Crystal	Space group	System	Method	Remark	Result	observed
Ge2Sb2SeTe4	Cm	-	RPBE	doubtful: the gap is so narrow that the bands may be crossed or inverted	theoretical energy band gap 0.06 eV	Ge2Sb2SeTe4 (alloy, R-3m): band gap 0.59 eV (film, FTIR reflectance and ellipsometry)
La2NiSnO6	P21/c	+1.5% biaxial strain in the (001) plane	PBE	-	magnetic moment 0.20 μB/atom	-
B-type scandium(III) oxide	C2/m	-	PBEsol	-	cell volume per atom 11.0 Å3/atom	Sc2O3 (Ia-3): volume 11.92 Å³/atom (diffraction)
chromium dibromide (CrBr2)	C2/m	-	LDA (VWN)	not the ground state	maximum atom-resolved spin moment 3.517 μB	-
TiAl2	Cmmm	-3.6% biaxial strain in the (001) plane, other dimensions held	PBEsol	-	D(E) averaged from about 0.2 eV below to about 0.2 eV above EF 0.399 states/eV per atom; strain energy Es 38.42 meV per atom; ⟨σ∥⟩ (tension positive) -11.79 GPa	-
Zr5CN4	R-3m	-	PET-OMat-S (machine-learned potential)	-	lowest ω_opt(Γ) (< 0 if imaginary) 98.25 cm^-1	-
Sc2AlN3	C2/m	-4.5% uniaxial strain along [100]	PET-MAD-S 1.6+D3(BJ) (machine-learned potential)	-	cell volume per atom 9.9 Å3/atom	-
Al3PAs2	Imm2	-	r2SCAN+D3(BJ)	-	theoretical min. direct gap 1.919 eV	-
α-gallium orthophosphate	-	at 16 GPa	LDA	without LO-TO splitting	ω_max(Γ) 1188 cm^-1	-
HfMo2N3	P-6m2	-	PET-MAD-S 1.6 (machine-learned potential)	without LO-TO splitting	ω_max(Γ) 552 cm^-1	-
Hg2Sb2Te5	P-3m1	+2% biaxial strain in the (0001) plane	PBE+D3(BJ)	-	a-axis lattice constant 4.406 angstrom; c-axis lattice parameter 16.04 angstrom; mass density 7.896 g/cm3; average distance from each atom to its closest neighbor 3.041 angstrom; minimum distance from Hg to its nearest neighbors 3.039 angstrom; longest center-to-vertex distance in the Hg coordination polyhedron 3.063 angstrom	-
Zr3GeO8	Amm2	-	PBEsol	-	me* 0.75 m_e	-